DFT results

Compound & Space group & Case & Theory & Remark & Theoretical lowest direct band-gap energy E$_{dir}$ [eV] & experiment \\
\hline
BaCu$_2$Se$_2$ & I4/mmm, No. 139 & - & DFT (PBEsol) & - & 0.267 & BaCu2Se2 (Pnma): band gap = 1.63 eV (diffuse reflectance) \\
MgZnO$_2$ & P3m1, No. 156 & -2% equibiaxial strain in (0001) & HSE06@PBE & - & 3.608 & MgZnO2 (alloy, P63mc): band gap = 4.5 eV (film) \\
zinc-blende BP & F$\bar{4}$3m, No. 216 & - & GW (G₀W₀@PBE) & - & 4.284 & BP (F-43m): smallest direct gap = 4.25 eV (film, photo- and electroreflectance) \\
layered LiRhO$_2$ & - & - & DFT (PBEsol) & doubtful & 1.416 & - \\
LiBaAs & P6$_3$/mmc, No. 194 & - & GW (G₀W₀@PBE) & - & 1.398 & - \\
Bi2O2Se & I4/mmm & - & GW (G₀W₀@PBE) & - & 2.072 & - \\
GaBP$_2$ & P3m1, No. 156 & - & HSE06@PBE & - & 1.847 & - \\
InGaN2 & P3m1 & -3% biaxial strain in the (0001) plane & HSE06@PBE & - & 1.341 & In0.5Ga0.5N (alloy, wurtzite, P63mc): band gap = 1.75 eV (film, 295 K, optical absorption) \\